At the r2SCAN level, a sheet of TaMoS4 shows a density of electronic states g(E) within roughly 0.4 eV on either side of the Fermi level of 0.422 states/eV per atom.

At the vdW-DF level, Ti substituting for La in Ba2LaNbO6 [C2/m] (1 in 4) (remark: doubtful: it includes the strain energy of another functional's geometry) shows a substitution energy of 1.16 eV.

At the WC level, the (112̄0) facet of yttrium orthoaluminate [#167] (7.9 Å thick film) shows a valence band maximum below the vacuum level of 6.38 eV.

According to AM05, neutral antisite selenium on the sulfur sublattice in ordered PbS₀.₅Se₀.₅ [#156] (36-atom simulation cell, with respect to the elemental phases) (remark: doubtful: it includes the strain energy of another functional's geometry) has a ΔE_f of -0.14 eV.

At the HSE06@PBE level, the (100) facet of thallium gallium telluride [#140] (12.5 Å thick film) shows a theoretical minimum vertical band gap of 1.144 eV.

According to r2SCAN+rVV10, a two-dimensional crystal of NbMoS₄ [#8] (2L) has an E_vac − E_F of 6.24 eV.

At the HSEsol level, the (112̄0) facet of cadmium sulphide [#194] (15.3 Å thick film) shows an EA of 4.78 eV. Experiment gives CdS (P63mc) an electron affinity of 4.5 eV (approximate value).

According to r2SCAN+rVV10, the neutral oxygen vacancy (next to 2 Ir and 1 Ti) in TiIrO₄ [#65] (cell size N_atoms = 24) has a density of electronic states g(E) within roughly 0.4 eV on either side of the Fermi level of 0.408 states/eV per atom.

At the PBEsol level, the (100) facet of HFeSe₂ [#62] (11.9 Å thick film) (remark: doubtful) shows an E_vac − E_F of 4.96 eV.

According to HSE06@PBE, Na2ZnBr4 [Pnma] has a theoretical largest E_g near the Fermi energy of 5.060 eV and a theoretical energy gap between occupied and unoccupied states of 5.060 eV.

At the r2SCAN+D3(BJ)+SOC level, the (010) facet of In₃Sn [#8] (11.0 Å thick film) (remark: doubtful: it includes the strain energy of another functional's geometry) shows a surface energy σ of 0.41 J/m².

At the PBEsol level, InGaAl₂Sb₄ [#16] shows an E_f of 0.02 eV/atom.

At the PBEsol level, the (111) surface of Au [Im-3m] (17.8 Å film) shows a density of electronic states g(E) within roughly 0.2 eV on either side of the Fermi level of 0.306 states/eV per atom.

According to PBE, Ti₂CN [#123] has a unit-cell edge length a of 3.035 Å, a c-axis lattice parameter of 4.291 Å, a calculated density of 5.116 g/cm3, an average nearest-neighbor distance of 2.145 Å and a shortest interatomic contact of 2.145 Å.

At the SevenNet-l3i5 (machine-learned potential) level, a neutral Zr-on-Na antisite (site 2 of 2) in Na3ZrF8 [Cmcm] (24-atom cell, from the pure elements) shows a ΔE_f of -7.16 eV.

According to LDA, Bi₂O₂IBr [#31] (remark: doubtful) has a harmonic average of the effective mass of holes over crystal directions of 1.303 m0.

At the RPBE level, the (100) surface of HfCoNiSi2 [I-4m2] (7.5 Å film) shows a density of electronic states g(E) within roughly 0.2 eV on either side of the Fermi level of 0.788 states/eV per atom.

At the HSE06 level, marcasite-type osmium diphosphide shows a theoretical minimum vertical band gap of 1.920 eV.

According to PBE, the (110) facet of Heusler FeCo₂In [#225] (4.2 Å thick film) has a density of electronic states g(E) within roughly 0.2 eV on either side of the Fermi level of 1.115 states/eV per atom, a spin polarisation near the Fermi level of -49.86 % and a largest on-site spin moment of 2.598 μ_B.

According to PBEsol, a neutral Ti-on-Zr antisite in ZrTiNO [R3m] (28-atom cell, from the pure elements) has a ΔE_f of 0.03 eV.

According to B3LYP, ordered In₀.₇₅Al₀.₂₅N [#156] has a theoretical band gap of 1.76 eV.

According to PBE+D3(BJ), the (11-20) surface of Ga2AlNP2 [P3m1] (7.3 Å film) has a valence band maximum below the vacuum level of 5.54 eV.

At the PBEsol level, AgTe₃ [#229] shows a volume per atom of 27.1 A^3/atom. In experiments on AgTe3 (R3m), the volume is 28.44 Å³/atom (diffraction).

According to HSE06, ordered Si₀.₅Ge₀.₅ [#166] has a theoretical minimum vertical band gap of 1.470 eV.

At the PBE level, Y4AlGaN6 [R3] (remark: doubtful: it includes the strain energy of another functional's geometry) shows a mixing energy relative to Y₂AlN₃ and Y₂GaN₃ in the R3 structure of 4.052 meV per atom.

At the MACE-MPA-0 (machine-learned potential) level, ZrGeO4 [Cmmm] shows a lowest zone-center optical phonon frequency (negative if imaginary) of 134.6 cm-1.

According to PBE, the neutral oxygen vacancy (site 2 of 2) in HfZrTi₂O₈ [#119] (cell size N_atoms = 36) has a largest displacement magnitude among host-lattice atoms of 0.208 Å.

At the PBEsol level, the (101) facet of BaCr₂As₂ [#139] (11.5 Å thick film) (remark: not the ground state) shows a theoretical band gap of 0.00 eV. Experiment gives bulk BaCr2As2 (ThCr2Si2 type tetragonal, I4/mmm) a band gap of 0 eV (metallic, no gap).

At the PBE level, ordered PbSe₀.₂₅S₀.₇₅ [#221] shows a highest Γ-point phonon frequency of the simulation cell of 102.5 cm-1 and a mixing energy relative to PbS and PbSe in the Fm3̄m structure of 10.02 meV per atom.

According to PBE, a neutral Ta vacancy in TaNbVN3 [P3m1] (24-atom cell) has a density of electronic states g(E) within roughly 0.4 eV on either side of the Fermi level of 0.298 states/eV per atom, a spin polarisation near the Fermi level of 6.36 %, a cell spin magnetic moment of 0.670 μ_B and a largest on-site spin moment of 0.102 μ_B.

At the PBE level, In₂Al₈P₅Sb₂As₃ [#8] shows a volume per atom of 24.3 A^3/atom.

According to PBEsol, the (101̄0) facet of Sc₂InAl₃N₆ [#157] (9.8 Å thick film) has an EA of 2.28 eV.